Simulation summary

compound  symmetry  system  theory  result  lab value
Na2GeCl4  Cmmm, no. 65  -  HISS  average volume per atom 26 Å^3/atom  -
TaRuAs  F-43m  -1.5% biaxial strain in the (111) plane  GW (G₀W₀@r2SCAN)  calculated Eg^dir 1.553 eV  -
copper diphosphide  P21/c, no. 14  -  GGA-PBEsol  ΔEf -0.2 eV/atom  formation enthalpy -121 kJ/mol (298 K)
Ni3Rh  I4/mmm, no. 139  -  r²SCAN  softest optical mode frequency at q = 0 (negative if unstable) 190.6 cm^-1  -
In3Ga2P2Sb3  R3m  +1% uniaxial strain along [0001]  SOGGA  elastic strain energy 0.768 meV per atom; applied uniaxial stress (σ > 0 for tension) 0.915 GPa  -
CsCl-type ReTi  -  -  AM05  average volume per atom 15 Å^3/atom  volume 14.95 Å³/atom (diffraction)
NaGeH3  R3m  -  DD-r2SCANH  calculated Eg^dir 3.975 eV  -
PbIn2CdO6  R3, no. 146  -  r2SCAN+rVV10  hole eff. mass (directional harmonic avg.) 2.338 m_0  -